Simulation summary

crystal; space group; system; theory; remark; result; experiment
Ga5AlP5As; P3m1, No. 156; As_{Ga}[0] (site 3 of 5), 48-site supercell; CAM-B3LYP; -; "theoretical largest spacing between adjacent energy levels near the Fermi level 2.513 eV; theoretical energy gap between occupied and unoccupied states 2.513 eV"; -
TaMnCo2; Fm-3m; neutral Co vacancy, 32-atom cell, from the pure elements; PET-OMat-S (machine-learned potential); -; defect formation energy 1.56 eV; -
CaIrAu; Imma, No. 74; -; vdW-DF-cx; -; cell volume per atom 19.1 Å^3/atom; -
IrPt2Al3; Fmmm; Ge substituting for Al (next to 4 Al, 2 Ir and 6 Pt), 1 in 12; MACE-MPA-0 (machine-learned potential); -; energy of substitution 1.89 eV; -
(010) K2SrZn2S4 surface; C2/m, No. 12; 8.0 Å thick film; r2SCAN+D3(BJ)-ATM; -; electron affinity χ 2.38 eV; -
HgTl; -; (110) surface slab, with a thickness of about 11 Å; HSE06 hybrid DFT; doubtful; density of states within about 0.2 eV of the Fermi energy 0.408 states/eV per atom; -
Fe2AlB2 MAB phase; -; -; r2SCAN meta-GGA; -; "density of states within about 0.4 eV of the Fermi energy 0.195 states/eV per atom; spin polarization P close to the Fermi level 25.35 %; largest local magnetic moment (spin contribution) 1.603 Bohr magnetons"; ordered moment = 1.3 μB (for Fe, 8 K, neutron powder diffraction)
BaCu2P2; I4/mmm; (101) surface, 11.3 Å film; vdW-DF2; doubtful: it includes the strain energy of another functional's geometry; γ_surf 0.57 J m⁻²; -
(100) MgGa5 surface; C2/m, No. 12; 9.1 Å thick film; DFT-LDA; doubtful; density of states within about 0.2 eV of the Fermi energy 0.302 states/eV per atom; -
Y6CuSe3S2; C2/m, No. 12; P_{S}, 1 out of 8; DFT (PBEsol); -; density of states within about 0.4 eV of the Fermi energy 0.421 states/eV per atom; -
CaZrSi2O7; C2, No. 5; Ga_{Si}, 1 out of 6; HSE06 hybrid DFT; -; "theoretical largest spacing between adjacent energy levels near the Fermi level 4.540 eV; theoretical energy gap between occupied and unoccupied states 1.968 eV; total spin magnetic moment of the cell 1 Bohr magnetons; largest local magnetic moment (spin contribution) 0.780 Bohr magnetons"; -
Ca2LaRuO6; R-3, No. 148; -; r2SCAN meta-GGA; -; largest local magnetic moment (spin contribution) 2.110 Bohr magnetons; -